Simulation summary

Task: estimate the r²SCAN+rVV10 result for rock salt barium selenide in Fm-3m, cubic.
Answer: cell volume per atom 36.1 A^3/atom
In the lab, it shows a volume of 35.94 Å³/atom (diffraction).

Task: estimate the r2SCAN result for spinel zinc cobaltite.
Answer: cell volume per atom 9.3 A^3/atom

Task: estimate the optB88-vdW result for Cu3SbSe3 in Pnma.
Answer: cell volume per atom 21.2 A^3/atom
When it is measured, the volume is 20.70 Å³/atom (diffraction).

Q: What does BLYP give for orthorhombic CsYZnSe3 in Cmcm, orthorhombic?
A: The cell volume per atom is 33.5 A^3/atom.
In experiments on it, the volume is 29.82 Å³/atom (153 K, diffraction).

Q: What does PBEsol give for tetragonal SrMg3SiN4 in I41/a, tetragonal?
A: The cell volume per atom is 12.5 A^3/atom.
When it is measured, the volume is 12.40 Å³/atom (293 K, diffraction).

Task: estimate the revPBE+D3 result for orthorhombic SrSn2Se4 in Fdd2, orthorhombic (remark: it relaxed far from the starting structure).
Answer: cell volume per atom 28.5 A^3/atom
When SrSn2Se4 (Fdd2) is measured, the volume is 28.99 Å³/atom (293 K, diffraction).

Task: estimate the optB88-vdW result for natalyite (NaVSi2O6).
Answer: cell volume per atom 10.8 A^3/atom
Experiment gives it a volume of 10.70 Å³/atom (diffraction).

Task: estimate the HSE06 result for Bi2O2Se in I4/mmm.
Answer: cell volume per atom 18.4 A^3/atom
Experiment gives Bi2O2Se (I4/mmm) a volume of 18.49 Å³/atom (diffraction).

Q: What does r2SCAN give for rock salt barium oxide in Fm-3m, cubic?
A: The cell volume per atom is 21.7 A^3/atom.

Task: estimate the LDA result for Zn3P2S8 in P-4n2.
Answer: cell volume per atom 19.9 A^3/atom
In the lab, it shows a volume of 21.31 Å³/atom (diffraction).

Task: estimate the optB88-vdW result for rock salt rubidium chloride.
Answer: cell volume per atom 35.2 A^3/atom
As measured, it has a volume of 35.60 Å³/atom (diffraction).

Q: What does SCAN give for bixbyite-type thulium(III) sulfide?
A: The cell volume per atom is 24.1 A^3/atom.
Experiment gives Tm2S3 (Ia-3) a volume of 24.35 Å³/atom (diffraction).

Task: estimate the PBE result for hedenbergite (CaFeSi2O6).
Answer: cell volume per atom 11.5 A^3/atom
When it is measured, the volume is 11.27 Å³/atom (diffraction).

Task: estimate the r2SCAN result for monoclinic NiPS3 (nickel phosphorus trisulfide) in C2/m, monoclinic.
Answer: cell volume per atom 19.5 A^3/atom

Task: estimate the BLYP result for C15 ScCo2.
Answer: cell volume per atom 14.1 A^3/atom
As measured, it has a volume of 13.63 Å³/atom (diffraction).

Task: estimate the r²SCAN+rVV10 result for tetragonal Sm2Ti2O5S2 in I4/mmm, tetragonal.
Answer: cell volume per atom 15.2 A^3/atom
Experiment gives it a volume of 15.22 Å³/atom (diffraction).

Q: What does MACE-MPA-0 (a learned potential that was trained on PBE), at its own relaxed structure and not DFT's give for orthorhombic lead(II) bromide?
A: The cell volume per atom is 40.3 A^3/atom.
In experiments on it, the volume is 30.32 Å³/atom (diffraction).

Task: estimate the r2SCAN result for triclinic Rb2In2(Te4O10)(TeO3)2 in P-1, triclinic.
Answer: cell volume per atom 17.8 A^3/atom
In experiments on it, the volume is 17.27 Å³/atom (298 K, diffraction).

Task: estimate the PET-OMat (a learned potential that was trained on PBE), at its own relaxed structure and not DFT's result for Hg2SO4 in P2/c.
Answer: cell volume per atom 18.4 A^3/atom
As measured, it has a volume of 16.59 Å³/atom (295 K, diffraction).

Task: estimate the PBEsol result for chalcopyrite copper aluminum diselenide.
Answer: cell volume per atom 21.3 A^3/atom
Measurements on it find a volume of 21.54 Å³/atom (diffraction).

Task: estimate the vdW-DF-cx result for cubic Be2C (beryllium carbide) in Fm-3m, cubic.
Answer: cell volume per atom 6.8 A^3/atom
Experiment gives Be2C (Fm-3m) a volume of 6.77 Å³/atom (diffraction).

Q: What does r²SCAN+D3 give for alpha-divanadium carbide?
A: The cell volume per atom is 10.6 A^3/atom.
In experiments on it, the volume is 10.99 Å³/atom (diffraction).

Task: estimate the PBEsol result for orthorhombic lanthanum gallate in Pnma, orthorhombic.
Answer: cell volume per atom 11.8 A^3/atom
Experiment gives it a volume of 11.78 Å³/atom (diffraction).

Task: estimate the RPBE result for orthorhombic CrCl2 (chromium(II) chloride) in Pnnm, orthorhombic (remark: it relaxed far from the starting structure).
Answer: cell volume per atom 38.3 A^3/atom
In the lab, it shows a volume of 23.00 Å³/atom (diffraction).